Calculated properties

* copper(I) tetracyanoborate (P-43m), -4.5% uniaxial strain along [001]: r2SCAN meta-GGA static dielectric constant κ 3.3
* RbKScF5 (Pmmm): r2SCAN meta-GGA static dielectric constant κ 9.5
* CaMg3Sb2N6 (P1): r2SCAN meta-GGA static dielectric constant κ 9.5
* RaSnF6 (R-3), at 12 GPa: r2SCAN meta-GGA static dielectric constant κ 6.7
* Li2MgSnSe3S (P1): GGA-PBEsol static dielectric constant κ 7.9
* MgZn3Se3Te (Cm): GGA-PBEsol (remark: doubtful) static dielectric constant κ 10.0
* NaSr2InBr6 (R3): r2SCAN+D3(BJ)-ATM static dielectric constant κ 8.3
* CsYBiH (P3m1): r2SCAN meta-GGA static dielectric constant κ 8.8
* cadmium cyanamide (R-3m), +0.5% biaxial strain in the (0001) plane: r2SCAN+D3(BJ)-ATM static dielectric constant κ 10.9
* InCdGaF6 (P312), +2.4% biaxial strain in the (0001) plane: r2SCAN meta-GGA static dielectric constant κ 12.0
* Li3GaI4 (I4/mmm): GGA-PBEsol static dielectric constant κ 26.3
* Cd3Mg2SeTe4 (I-4m2), at 2 GPa: r2SCAN meta-GGA static dielectric constant κ 8.8
* K2Li2SeTe (P4mm), +2.4% uniaxial strain along [110], other dimensions held: DFT-LDA static dielectric constant κ 8.7
* Ca3ZnN2O (P4/mmm): GGA-PBEsol (remark: doubtful) static dielectric constant κ 16.5
* GaAl2BAs4 (Pm): GGA-PBEsol (remark: doubtful) static dielectric constant κ 13.1
* InGaSSe (Pmn21): r2SCAN meta-GGA (remark: doubtful: it relaxed to a cell whose proportions differ from the given one's by over 8%) static dielectric constant κ 13.0
* BeCdSn2P4 (I-4): r2SCAN+D3(BJ) (remark: doubtful) static dielectric constant κ 12.6
* wurtzite beryllium oxide (P6_3mc), +6.75% shear strain between [1-100] and [11-20]: GGA-PBEsol static dielectric constant κ 7.2; vs lab value: unstrained BeO (P63mc): static permittivity 7.35 (293 K, dielectric measurement at 2 MHz)
* MgHfSiO5 (Cc): r2SCAN meta-GGA static dielectric constant κ 10.9
* Sc2InAlN4 (Pm), +2% uniaxial strain along [010]: GGA-PBEsol static dielectric constant κ 13.8
* Ca2Pb3O8 (C2/m): r2SCAN meta-GGA static dielectric constant κ 11.2
* Cd2Zn2S3Se (Pm), on the lattice of Mg2Zn2S3Se: GGA-PBEsol static dielectric constant κ 9.1
* La4N2S3 (C2/c), +3% uniaxial strain along [010], other dimensions held: GGA-PBEsol static dielectric constant κ 22.5
* titanite-type CaSi2O5 (C2/c): r2SCAN meta-GGA static dielectric constant κ 9.8
* ordered Mg0.25Zn0.75Te (P-43m): GGA-PBEsol static dielectric constant κ 10.7
* B7NSb6 (R3): r2SCAN meta-GGA static dielectric constant κ 12.9
* PdPbF6 (R-3), +2% biaxial strain in the (0001) plane: r2SCAN meta-GGA static dielectric constant κ 10.0
* Ba3Ti2O7 (Fmm2), at 2.5 GPa: r2SCAN meta-GGA static dielectric constant κ 51.1
* niobium pentoxide (C2/m), -0.8% uniaxial strain along [100]: r2SCAN meta-GGA static dielectric constant κ 40.0; vs lab value: unstrained Nb2O5 (amorphous): static permittivity 40
* copper antimony ditelluride (Pnma): GGA-PBEsol (remark: doubtful) static dielectric constant κ 47.1
* CdMg2Zn2S2Te3 (Cm): r2SCAN meta-GGA static dielectric constant κ 9.2
* dicalcium aluminate (Ima2): r2SCAN+D3(BJ) static dielectric constant κ 11.1